Crystal, Space group, experiment, Theory, Volume [Å^3/atom]
FeS (iron(II) sulfide), "P6_3/mmc, no. 194", FeS (P-62c): volume = 15.09 Å³/atom (diffraction), DFT (PBEsol), 11.7
NbNi4, "I4/m, no. 87", -, r2SCAN-L, 12.0
TiIrAl4, "Cmmm, no. 65", -, DFT (PBEsol), 18.2
Y4Au3Cd, "P4/mmm, no. 123", -, vdW-DF3-opt1, 23.1